Simulation summary

Q: What does DFT-LDA give for Al3PAs2 in Imm2 (+1% uniaxial strain along [010])?
A: The volume is 21.6 Å³ per atom.

As measured, Nb (Im-3m) has a volume of 18.56 Å³/atom (diffraction).
Task: estimate the DFT (PBE) result for bcc columbium.
Answer: volume 18.3 Å³ per atom

Task: estimate the DFT (PBE) result for tetragonal ordered InSb0.5As0.5 in P-4m2 ((001) biaxial strain, ε = +2%).
Answer: volume 33.6 Å³ per atom

Task: estimate the PET-OMat-S (machine-learned potential) result for rhombohedral Co2NiRuSi8 in R3m.
Answer: volume 13.5 Å³ per atom

Q: What does DFT-LDA give for rhombohedral BeHg3S7Zn3 in R3m?
A: The volume is 20.4 Å³ per atom.

As measured, unstrained Sn (I41/amd) has a volume of 27.05 Å³/atom (diffraction).
Q: What does DFT (PBEsol) give for tetragonal elemental tin in P4/nmm (+1% strain applied along the [001] axis)?
A: The volume is 26.3 Å³ per atom.

Task: estimate the SevenNet-0 (machine-learned potential) result for monoclinic ordered AgGa0.5Al0.5O2 in Pc.
Answer: volume 13.7 Å³ per atom

Task: estimate the DFT (PBE) result for orthorhombic GeO6Zr2 in C222.
Answer: volume 22.6 Å³ per atom

Task: estimate the DFT (PBE) result for eta-Cu2In.
Answer: volume 15.4 Å³ per atom

Measurements on SrTiO3 (Pm-3m) find a volume of 11.91 Å³/atom (diffraction).
Task: estimate the r2SCAN meta-GGA result for tetragonal strontium titanium trioxide in P4mm.
Answer: volume 11.9 Å³ per atom

Q: What does GFN1-xTB (tight binding) give for cubic Ag6Cl8Zn in Fm-3m?
A: The volume is 22.5 Å³ per atom.

Q: What does RPBE give for ScBa2BiO6 in P4/mmm?
A: The volume is 16.2 Å³ per atom.

Task: estimate the rigid-ion Morse (force field) result for ZnSnO3 in R3c.
Answer: volume 11.0 Å³ per atom

When unstrained AlCu (C2/m) is measured, the volume is 14.03 Å³/atom (diffraction).
Task: estimate the PET-OMAD-S (machine-learned potential) result for rhombohedral AlCu in R-3m (+1.5% strain applied along the [0001] axis).
Answer: volume 13.4 Å³ per atom

Task: estimate the PET-MAD-S 1.6+D3(BJ) (machine-learned potential) result for trigonal ordered In0.5Ga0.5S0.75Se0.25 in P3m1 ((0001) biaxial strain, ε = +0.5%).
Answer: volume 24.7 Å³ per atom

Q: What does PET-OMat-S+D3(BJ) (machine-learned potential) give for orthorhombic BiSbSe3 in Pnma (-2% strain applied along the [010] axis)?
A: The volume is 26.6 Å³ per atom.

Task: estimate the DFT (PBE) result for orthorhombic ScSi2V in Pmn21 ((001) biaxial strain, ε = -2%).
Answer: volume 15.0 Å³ per atom

Measurements on LiMn2O4 (Fd-3m) find a volume of 9.98 Å³/atom (diffraction).
Q: What does r2SCAN meta-GGA give for spinel lithium manganese(III,IV) oxide?
A: The volume is 9.4 Å³ per atom.

Task: estimate the DFT-LDA result for trigonal Al2C4Ta5Ti in P3m1 (-2.4% strain applied along the [11-20] axis).
Answer: volume 12.6 Å³ per atom

Task: estimate the DFT (PBEsol) result for hexagonal MoSn2 in P6222.
Answer: volume 19.1 Å³ per atom

Task: estimate the DFT (PBE) result for Cs2NiAs2 in Cmcm.
Answer: volume 33.2 Å³ per atom

Experimentally, AlN (P63mc) has a volume of 10.43 Å³/atom (diffraction).
Q: What does DFT (PBEsol) give for hexagonal aluminium nitride in P63/mmc (starting from the NiAs-type structure)?
A: The volume is 8.6 Å³ per atom.

When SiC (R3m) is measured, the volume is 10.33 Å³/atom (diffraction).
Task: estimate the DFT (PBEsol) result for orthorhombic carborundum in Pmma.
Answer: volume 10.7 Å³ per atom

Experimentally, unstrained CaClF (P4/nmm) has a volume of 17.23 Å³/atom (diffraction).
Q: What does DFT (PBE) give for tetragonal CaClF in P4/nmm ((001) biaxial strain, ε = -1.5%)?
A: The volume is 17.7 Å³ per atom.